Computed values

Crystal; Theory; Cell volume per atom [Å³ per atom]; measured
rutile-type FeF2; r²SCAN+U; 12; volume 12.17 Å³/atom (diffraction)